DFT results

Pb2CdS2Se (P3m1, No. 156) by GW (G₀W₀@PBE) => calculated minimum direct energy gap 1.145 eV
Zr2Nb3N5 (R-3m, No. 166) by r²SCAN => unit cell dimension a 3.177 Å, lattice constant c 38.57 Å, D_calc 7.852 g/cm³, average nearest-neighbor distance ⟨dNN⟩ 2.230 Å, distance from nitrogen to the closest atom in its first coordination shell 2.207 Å, longest N bond length in the first coordination shell 2.276 Å
CdHgS2 (Pmm2, No. 25), -1% isotropic strain within the (100) plane by GGA-PBE => calculated minimum direct energy gap 0.184 eV
wurtzite indium nitride (P6_3mc, No. 186), +0.75% [1-100] uniaxial strain by r²SCAN => unit cell dimension a 3.569 Å, lattice constant c 5.717 Å, D_calc 6.821 g/cm³, average nearest-neighbor distance ⟨dNN⟩ 2.165 Å, distance from nitrogen to the closest atom in its first coordination shell 2.165 Å, longest N bond length in the first coordination shell 2.175 Å [experiment: unstrained InN (P63mc): a = 3.533, c = 5.692 Å; unstrained InN (hexagonal, P63mc): density = 6.88 g/cm³ (298 K)]
YScIn2N4 (R-3m, No. 166), -3% [11-20] uniaxial strain by r²SCAN => calculated minimum direct energy gap 2.305 eV
Mn2HfTiO6 (R3, No. 146), +1% isotropic strain within the (0001) plane by LDA => unit cell dimension a 5.177 Å, lattice constant c 13.82 Å, D_calc 6.713 g/cm³, average nearest-neighbor distance ⟨dNN⟩ 1.976 Å, distance from oxygen to the closest atom in its first coordination shell 1.915 Å, longest O bond length in the first coordination shell 2.239 Å
CoZn5O6 (P3m1, No. 156), +1% isotropic strain within the (0001) plane by SevenNet-l3i5 (machine-learned potential) => strain energy 1.423 meV atom⁻¹, mean biaxial stress (tension positive) 1.819 GPa
ScInAl2As4 (P3m1, No. 156), -0.75% isotropic strain within the (0001) plane by LDA => strain perpendicular to the (0001) plane 0.572 %
Sn8SiC (Imm2, No. 44) by LDA (remark: without LO-TO splitting) => maximum zone-center phonon frequency (no LO-TO splitting) 375 cm-1
Pd2Si (I4/mmm) by LDA => lowest zone-center optical phonon frequency (negative if imaginary) 168.5 cm-1
FeAu7 (I4/mmm, No. 139), -1% [110] uniaxial strain by EAM (force field) => strain energy 0.322 meV atom⁻¹, uniaxial stress (tension positive) -0.622 GPa
germanium dioxide (GeO2) (I4_1/amd, No. 141) by GGA-PBEsol => formation energy per atom -1.7 eV/atom [experiment: GeO2 (amorphous): formation enthalpy = -540 kJ/mol]
InGaN2 (P4/mmm, No. 123) by r²SCAN => calculated Eg 0.0 eV [experiment: In0.5Ga0.5N (alloy, wurtzite, P63mc): band gap = 1.75 eV (film, 295 K, optical absorption)]
calcium carbide-II by PET-OMat-S (machine-learned potential) => formation energy per atom -0.1 eV/atom [experiment: CaC2 (C11, I4/mmm): formation enthalpy = -59.8 kJ/mol (298 K)]
Hf3SnS8, 2D sheet by LDA => calculated Eg 0.0 eV
WMoS3Se, 2D sheet by r²SCAN => calculated minimum direct energy gap 1.778 eV
CsRbSn2Br6 (P4/mmm, No. 123), (100)-plane biaxial strain: +3%, cell clamped out of plane by GGA-PBE => mean biaxial stress (tension positive) 1.239 GPa
LaBO3 (Pnma), at 3 GPa by GGA-PBE => calculated minimum direct energy gap 4.978 eV
In2GaAl2As5 (R3m, No. 160) by PET-MAD-S 1.6 (machine-learned potential) => elastic stiffness c44 29.54 GPa
NbSiC2 (P63mc), -0.8% uniaxial strain along [11-20] by GGA-PBE => average lateral strain 0.194 %
Al4PAs3 (Pmm2, No. 25) by r²SCAN (remark: doubtful) => hole effective mass (harmonic mean over directions) 0.291 m_0
LaYAl2O6 (P-3m1, No. 164), constrained to the LaScAl2O6 lattice by SCAN => hole effective mass (harmonic mean over directions) 1.737 m_0
InAlO3 (R32, No. 155), +0.75% [1-100] uniaxial strain by GGA-PBEsol => electron band mass 0.26 m_0
Pb4C3Ge (P-4m2, No. 115) by r²SCAN (remark: doubtful) => N(E) within ~0.2 eV of EF 0.157 states/eV per atom
RhRuAl2 (P4/mmm, No. 123) by PET-OMat-S (machine-learned potential) => formation energy per atom -0.9 eV/atom
cubic Laves phase NaAu2, -0.5% isotropic strain within the (001) plane by GGA-PBE => D_calc 11.11 g/cm³, average nearest-neighbor distance ⟨dNN⟩ 2.955 Å, distance from sodium to the closest atom in its first coordination shell 3.279 Å, longest Na bond length in the first coordination shell 3.434 Å, strain perpendicular to the (001) plane 0.614 %
Pd2Ge (P6_3/mmc, No. 194), under 2.5 GPa by GGA-PBE => atomic volume 15 A^3/atom
WMoSTe3 (P3m1, No. 156), -2.4% [1-100] uniaxial strain by LDA => calculated Eg 0.3 eV
W6Ag (Fmmm, No. 69) by EAM (force field) => atomic volume 16 A^3/atom
TaNbO5 (Pm), +2% uniaxial strain along [001], other dimensions held by HSEsol => calculated minimum direct energy gap 4.194 eV
Ca3MnReSe7 (I4mm) by GGA-PBEsol => net spin moment 0.3 Bohr magnetons per atom
NbMoN2 (P-3m1, No. 164) by r²SCAN => N(E) within ~0.2 eV of EF 0.380 states/eV per atom, Fermi-surface average of vF 6.267 10⁵ m/s